Within r2SCAN, δ-NiIn is found to have a shear elastic modulus of 46 GPa and a Young's modulus E of 125 GPa.
In experiments on CuGaTeSe (I-42d), the band gap is 1.5 eV (film, optical transmittance and reflectance). CuGaTeSe (I212121) was studied in r2SCAN+rVV10, where its computed E$_{g}$^dir equals 0.56 eV.
Within r2SCAN+rVV10, the (102) facet of Ti$_{6}$ON$_{2}$ (P4$_{2}$/mnm) is found to have a γ$_{surf}$ of 2.9 J/m^2.
The (105) surface of LaRu2Si2N (I4/mmm) was studied in r2SCAN, where its γ$_{surf}$ equals 1.7 J/m^2.
CsTbS$_{2}$ (P6$_{3}$/mmc) was studied in an optimally tuned hybrid (PBE-based) (remark: 4f levels left out), where its computed optimally tuned hybrid-functional separation between the lowest direct gap and the fundamental gap equals 0.66 eV, its tuned amount of Fock exchange in the short range equals 32.9 % and its quadratic spread of the Wannier function used to tune the functional equals 2.79 Å².
Experiment gives LaBN2 (P-1) a volume of 12.64 Å³/atom (diffraction). LaBN2 (P-1) was studied in HSE06, where its atomic volume equals 13 Å^3/atom.
Within r2SCANh, ordered Sn$_{0.875}$Si$_{0.125}$O$_{2}$ (C2) is found to have a computed bandgap energy of 3.1 eV.
Within r2SCAN, Gd$_{3}$Fe$_{2}$Ni$_{7}$ (R-3m) is found to have a bulk elastic modulus of 128 GPa.
Within r2SCAN, against HSE06's band edges, a Mg-on-Ga substitution in CaGa$_{2}$S$_{4}$ (P2$_{1}$/c) is found to have an acceptor ionisation energy (E$_{A}$ − E$_{V}$) of 0.89 eV, a trap depth of the deepest defect level, relative to the nearest band edge of 0.89 eV, a defect luminescence band maximum of 1.81 eV and a classical capture barrier height in the configuration coordinate diagram of 1.00 eV.
Experimentally, SrTa2O6 (Pnma) has a band gap of 4.4 eV (orthorhombic). Within HSE06, alpha-SrTa$_{2}$O$_{6}$ is found to have a computed E$_{g}$^dir of 4.86 eV and a computed band gap including spin-orbit coupling of 4.84 eV.
MnCuAs (Pnma) was studied in HSE06, where its computed E$_{g}$^dir equals 0.64 eV.
As measured, HfNi (Cmcm) has a formation enthalpy of -96.6 kJ/mol (298 K, direct synthesis calorimetry). CrB-type HfNi was studied in r2SCAN, where its formation energy from the elements equals -0.5 eV/atom.